Simulation summary

InZn3AgS5 (P1); G0W0 with the Wannier-Mott model (from r2SCAN) (remark: with the binding by the Wannier-Mott model); calculated optical band gap (G0W0-BSE) 2.54 eV; lowest direct exciton energy (G0W0+BSE) 2.54 eV
LaGeS3 (P2_1/c); HSE06; HSE06 hole complexity factor 1.0; HSE06 hole effective mass along the lightest direction 0.73 mₑ; largest eigenvalue of the HSE06 hole effective mass tensor 1.69 mₑ; smallest HSE06 direct gap between the top two valence bands near the band edge 0.30 eV; assured hole complexity factor calculated with the HSE06 hybrid functional 1.0; assured valence-band density of states effective mass at the HSE06 level 1.12 mₑ
PtCeSi2 (Cmcm); r2SCAN; atomic volume 19 Å³ per atom [measured: volume 18.99 Å³/atom (diffraction)]
(010) AlGa2N3 surface (Imm2); PBEsol; IP 6.0 eV
Hg3MgSe4 (P-43m); HSE06; calculated minimum direct band gap 0.76 eV
ScCuBa2O4 (P4/mmm); HSE06; calculated minimum direct band gap 3.54 eV; calculated fundamental gap including spin–orbit effects 3.41 eV
Ga2LaCa (Amm2); r2SCAN; net magnetization 0.0 μ_B/atom
Sc2RuAu (Fm-3m), (311) surface; r2SCAN+rVV10; workfunction 3.5 eV
Mg3AgSe4 (Pm-3m); r2SCAN+rVV10; enthalpy of formation -1.1 eV per atom
AlB2-type MnB2 (P6/mmm); r2SCAN; shear modulus of elasticity 166 GPa; modulus of elasticity in tension 388 GPa
(100) TiOF surface (P2_1/c); PBEsol; surface energy per unit area 0.5 J/m²
(21-30) SnPu2 surface (P6_3/mmc); r2SCAN; surface energy per unit area 1.0 J/m²
Bi4Sc5Te (I4/m); PBEsol; shear modulus of elasticity 35 GPa; modulus of elasticity in tension 90 GPa
SnGaCo2 (Fm-3m); r2SCAN; net magnetization 0.4 μ_B/atom
Cu16Cd7GeSi8Se24S8 (Cm), (11-2) surface; r2SCAN; surface energy per unit area 0.4 J/m²
MgCa3 (P4/mmm); r2SCAN; net magnetization 0.0 μ_B/atom
Yb3Ge5 (P-62m); r2SCAN; density ρ 8.56 g/cm^3; E_hull (compound itself excluded from the hull) -14 meV/atom; cohesive energy 3.84 eV per atom; density of states at the Fermi level 0.68 per eV per atom [measured: density 8.77 g/cm³ (Th3Pd5 type, X-ray diffraction)]
3R-GaCuO2; r2SCAN; enthalpy of formation -1.5 eV per atom
SrZnO2 (P3121); the study of doping limits (r2SCAN, against HSE06's band edges); n-type Fermi-level pinning position below the conduction band edge 0.30 eV
rock salt ScSb (Fm-3m); r2SCAN+rVV10, at 300 K with vibrations; mean atomic volume at room temperature (r²SCAN, lattice vibrations included) 25.41 Å³ per atom [measured: volume 24.87 Å³/atom (diffraction)]
InAu3Ag3 (P6_3/m); r2SCAN; density ρ 13.64 g/cm^3; cohesive energy 3.12 eV per atom; density of states at the Fermi level 0.25 per eV per atom
Cs3CoBr5 (I4/mcm); HSE06; calculated minimum direct band gap 4.14 eV
GaCuZr (P6_3/mmc); r2SCAN; density ρ 7.55 g/cm^3; E_hull (compound itself excluded from the hull) 25 meV/atom; cohesive energy 4.63 eV per atom; density of states at the Fermi level 0.75 per eV per atom
AgGePS (Pca21); the study of doping limits (r2SCAN+rVV10, against HSE06's band edges); n-type Fermi-level pinning position below the conduction band edge 0.39 eV
(001) Ga3Co5 surface (Cmmm); r2SCAN; surface energy per unit area 1.8 J/m²
Ta4Tc (R-3m); r2SCAN; density ρ 15.96 g/cm^3; E_hull (compound itself excluded from the hull) 45 meV/atom; cohesive energy 7.84 eV per atom; density of states at the Fermi level 0.86 per eV per atom
(111) CoB surface (Cmcm), spin polarisation off; r2SCAN; workfunction 5.3 eV
Ti6Si2B (P-62m), (11-21) surface; PBEsol; surface energy per unit area 2.5 J/m²
(11-20) InZnAsSe surface (R3m); band alignment in G0W0 (on r2SCAN's bands); IP (G0W0, most stable surface) 5.83 eV; E_vac − E_CBM (G_0W_0) 4.67 eV
RbSb2Se4 (P-1), (110) surface; r2SCAN+rVV10; surface energy per unit area 0.3 J/m²
(11-22) C14 Laves phase Cu3Mg2Si surface; r2SCAN; surface energy per unit area 1.4 J/m²
Zr4GaC2 (Cmcm); r2SCAN; compression modulus 159 GPa